Compound  Symmetry  System  Method  Remark  Result  experiment
CsK2Cr3Te6  C2/m  spins alternating (100) planes  PBEsol+SOC  -  highest spin magnetic moment among all atomic sites 3.045 μ_B; magnitude of the largest atomic orbital magnetic moment 0.039 μ_B  -
BaSrScFeO₆  F4̄3m, cubic  on the lattice of BaSrScTiO6  AM05  -  highest spin magnetic moment among all atomic sites 2.330 μ_B  -
CoNiZnO<sub>4</sub>  Imma  at 10 GPa  DFT-HSE06  -  highest spin magnetic moment among all atomic sites 0.862 μ_B  -
TlNiAlF<sub>6</sub>  P312  +3.6% biaxial strain in the (0001) plane, other dimensions held  RS-DDH  -  highest spin magnetic moment among all atomic sites 1.831 μ_B  -
CoNiF<sub>5</sub>  C2/c  -  DFT-r2SCAN  -  highest spin magnetic moment among all atomic sites 3.160 μ_B  -
chromium diarsenide (CrAs<sub>2</sub>)  Pnn2  at 10 GPa  DFT-PBEsol  -  highest spin magnetic moment among all atomic sites 1.835 μ_B  -
EuAgTeF  P4/nmm  -  mBEEF  -  highest spin magnetic moment among all atomic sites 6.762 μ_B  -
Cs4CrTe4  I-42m  -  MS2  -  highest spin magnetic moment among all atomic sites 2.075 μ_B  -
Ca2CoCuN2  Pmmm  -  DFT-r2SCAN  -  highest spin magnetic moment among all atomic sites 1.503 μ_B  -
K<sub>2</sub>H<sub>4</sub>CoTe<sub>2</sub>O<sub>10</sub>  P-1  -  HSE12s  -  highest spin magnetic moment among all atomic sites 0.899 μ_B; median optical excitation energy 5.573 eV  -
Ca<sub>2</sub>CuF<sub>8</sub>  C2/m  -  DFT-PBEsol  -  highest spin magnetic moment among all atomic sites 0.495 μ_B  -
Cd<sub>2</sub>V<sub>3</sub>O<sub>8</sub>  C2/m  -  TPSS  -  highest spin magnetic moment among all atomic sites 0.989 μ_B  -
TaMnCo<sub>2</sub>  P4/mmm  spins up-up-down  MS-PBEl  -  highest spin magnetic moment among all atomic sites 1.962 μ_B  -
LaOsSbO<sub>6</sub>  P312  -  DFT (LDA)  -  highest spin magnetic moment among all atomic sites 1.337 μ_B  -
nickel tungstate (NiWO<sub>4</sub>)  P2/c  at 8 GPa  PBEsol+SOC  -  highest spin magnetic moment among all atomic sites 1.500 μ_B; magnitude of the largest atomic orbital magnetic moment 0.147 μ_B  NiWO4 (P2/c) at ambient pressure: ordered moment = 2.25 μB (single crystal, for Ni, single-crystal neutron diffraction)
γ-manganese sulfide  -  -  WC  not the ground state; doubtful: differences from other cells or methods may come from unequal k-meshes, smearings or other settings  highest spin magnetic moment among all atomic sites 4.145 μ_B; MAE (positive for easy axis) -0.009 meV per atom; MCA energy density (+ easy axis, − easy plane) -0.071 MJ/m³; orbital contribution to the magnetic moment of the most magnetic element 0.005 μ_B  ordered moment = 5 μB (wurtzite, for Mn)
MnAl<sub>2</sub>Pb  P6<sub>3</sub>/mmc  -  DFT-r2SCAN  doubtful  highest spin magnetic moment among all atomic sites 3.511 μ_B  -
ZnRhF<sub>6</sub>  P3  -  DFT (LDA)  -  highest spin magnetic moment among all atomic sites 0.802 μ_B  -
Ag<sub>2</sub>Cu<sub>2</sub>O<sub>3</sub>  I4<sub>1</sub>/amd  -  DFT-HSE06  doubtful  highest spin magnetic moment among all atomic sites 0.691 μ_B  -
Tl<sub>4</sub>MnSnF<sub>12</sub>  R-3m  at 2 GPa  DFT-HSE06  -  highest spin magnetic moment among all atomic sites 2.868 μ_B  -
Ca2OsBiO6  R-3  -1% biaxial strain in the (0001) plane  DFT-HSE06  -  highest spin magnetic moment among all atomic sites 2.246 μ_B; median optical excitation energy 6.792 eV; E(ε) − E(0) 2.782 meV per atom; direction-averaged in-plane stress σ<sub>ip</sub> (positive for tension) -2.994 GPa  -
MgMn<sub>2</sub>Hg<sub>2</sub>Te<sub>5</sub>  Cm  on the lattice of MgCd2Hg2Te5  DFT-PBEsol  -  highest spin magnetic moment among all atomic sites 4.254 μ_B  -
HgCoC<sub>4</sub>N<sub>4</sub>Se<sub>4</sub>  I-4  +1.6% biaxial strain in the (001) plane  TPSS  -  highest spin magnetic moment among all atomic sites 2.531 μ_B  -
FeBi<sub>2</sub>F<sub>8</sub>  C2/m  +1% biaxial strain in the (001) plane  DFT-r2SCAN  -  highest spin magnetic moment among all atomic sites 3.536 μ_B; E(ε) − E(0) 0.957 meV per atom; direction-averaged in-plane stress σ<sub>ip</sub> (positive for tension) 1.073 GPa  -